- monoclinic Ca$_{2}$FeMgO$_{6}$ [#12]: r²SCAN+U magnetic moment 0.40 μ_B/atom
- rhombohedral BiGd$_{3}$O$_{14}$Rh$_{4}$ [#166]: r²SCAN magnetic moment 1.06 μ_B/atom
- Fr3Ir2O6 [R-3]: r²SCAN magnetic moment 0.00 μ_B/atom
- kagome FeSn [P6/mmm]: r²SCAN magnetic moment 1.20 μ_B/atom
- tetragonal RuZn$_{4}$ [#87]: r²SCAN magnetic moment 0.03 μ_B/atom
- orthorhombic Br$_{12}$Cs$_{3}$Pu$_{4}$ [#71]: r²SCAN+rVV10 magnetic moment 1.21 μ_B/atom
- D03-ordered CoFe$_{3}$: r²SCAN magnetic moment 2.43 μ_B/atom; vs experiment: Fe0.75Co0.25 (alloy, Im-3m): saturation moment per atom 2.45 μB (magnetization)
- rhombohedral Pu$_{3}$Rb$_{4}$S$_{8}$Sc [#166]: r²SCAN+rVV10 magnetic moment 0.94 μ_B/atom
- triclinic Fe$_{4}$Mn$_{3}$O$_{24}$V$_{6}$ [#2]: r²SCAN+U magnetic moment 0.00 μ_B/atom
- Sc2CoZn [P4/mmm]: r²SCAN magnetic moment 0.00 μ_B/atom
- tetragonal Ga$_{2}$GeMnSr [#123]: r²SCAN magnetic moment 0.00 μ_B/atom
- monoclinic MgNa$_{2}$Se$_{4}$U [#10]: r²SCAN+rVV10 magnetic moment 0.25 μ_B/atom
- trigonal Rh$_{3}$Sc$_{2}$Sn [#164]: r²SCAN magnetic moment 0.08 μ_B/atom
- orthorhombic FeFr$_{2}$S$_{2}$ [#72]: r²SCAN+rVV10 magnetic moment 0.80 μ_B/atom
- triclinic Co$_{3}$Cu$_{3}$O$_{16}$Te$_{2}$ [#1]: r²SCAN+U magnetic moment 0.04 μ_B/atom
- tetragonal Al$_{2}$NiS$_{4}$ [#91]: r²SCAN magnetic moment 0.00 μ_B/atom
- monoclinic As$_{4}$Ba$_{2}$Be$_{2}$U [#12]: r²SCAN magnetic moment 0.22 μ_B/atom
- orthorhombic CoIn$_{2}$Mg [#63]: r²SCAN magnetic moment 0.25 μ_B/atom
- cubic FeGaIrV [#216]: r²SCAN magnetic moment 0.00 μ_B/atom
- monoclinic Mn$_{2}$RhS$_{6}$ [#12]: r²SCAN+rVV10 magnetic moment 0.58 μ_B/atom
- orthorhombic Co$_{3}$MnPt$_{4}$ [#51]: r²SCAN magnetic moment 1.39 μ_B/atom
- OsOF5 [Pnma]: r²SCAN+rVV10 magnetic moment 0.14 μ_B/atom
- orthorhombic Cs$_{4}$F$_{10}$Fe$_{3}$ [#64]: r²SCAN+U magnetic moment 0.00 μ_B/atom
- CsCeSn2Cl8 [P-1]: r²SCAN+U magnetic moment 0.08 μ_B/atom